Calculated properties

* C2H4O2N2 (space group P-1, No. 2): r2SCAN+D4 theoretical E_g 3.57 eV
* LuInGa2O6 (space group P-1): r2SCAN meta-GGA hole effective mass in the heaviest direction 14.98 m₀, VB1–VB2 splitting at the VBM 0.12 eV, minimum energy separation to the next conduction band for states near the CBM 3.12 eV, minimum splitting between the top two valence bands near the VBM 0.01 eV, energy separation between the CBM and the opposite-spin conduction band edge 0.00 eV, energy separation between the VBM and the opposite-spin valence band edge 0.00 eV
* BaCu2As4 (space group I4/mmm): HSE06 hybrid DFT theoretical E_g 0.00 eV
* Sc3CuAl3Ge2 (space group P-62m, No. 189): r2SCAN meta-GGA theoretical density 4.56 g cm⁻³, energy relative to competing phases -32 meV/atom, cohesive energy (E_coh) 4.52 eV atom⁻¹, density of states at the Fermi level 0.43 per eV per atom
* MgHgCd2Te4 (space group C2, No. 5): r2SCAN+rVV10 (remark: without LO-TO splitting) highest Γ-point phonon frequency 252 cm-1
* In3Te4 (space group R-3m, No. 166): r2SCAN+rVV10, for the best-conducting or the mean polarisation threshold energy for interband transitions to give ε″ = 1 (most conductive or averaged polarisation) 0.68 eV, lowest plasmon energy for the most conductive or the average polarisation 14.61 eV
* LaIBr2 (space group Pmmn, No. 59): r2SCAN+rVV10 formation energy -2.08 eV atom⁻¹
* TlNi2Te2 (space group I4/mmm, No. 139): r2SCAN+rVV10 theoretical E_g 0.00 eV
* Pb4SeBr6 (space group Imm2, No. 44): r2SCAN+rVV10 theoretical density 6.84 g cm⁻³, energy relative to competing phases 28 meV/atom, cohesive energy (E_coh) 3.14 eV atom⁻¹ [experimental value: density = 6.84 g/cm³ (orthorhombic, experimental, not from X-rays)]
* TmTl3 (space group P4/mmm): r2SCAN meta-GGA theoretical density 11.89 g cm⁻³, energy relative to competing phases 104 meV/atom, density of states at the Fermi level 0.66 per eV per atom
* Ac3Ir (space group P-3m1, No. 164): r2SCAN meta-GGA magnetic moment 0.00 μB per atom
* KCuTe (space group P63/mmc, No. 194): r2SCAN meta-GGA volume per atom 28.6 Å^3/atom [experimental value: volume = 28.57 Å³/atom (diffraction)]
* CsSn5 (space group P6/mmm, No. 191): DFT (PBEsol) formation energy -0.14 eV atom⁻¹
* KCuCl2 (space group I4/mcm, No. 140): r2SCAN meta-GGA formation energy -1.40 eV atom⁻¹
* Ba3PbS4 (space group Pm-3m, No. 221): r2SCAN+rVV10 DOS effective mass of electrons m_de 0.92 m₀, m*_e along the lightest axis 0.26 m₀, maximum directional electron effective mass 0.26 m₀, interband spacing to the next-higher band at the electron band edge 0.00 eV, hole density-of-states effective mass 0.28 m₀, hole effective mass in the lightest direction 0.31 m₀
* Ba9Nb2O8(PO4)4 (space group P-3m1, No. 164): r2SCAN meta-GGA magnetic moment 0.00 μB per atom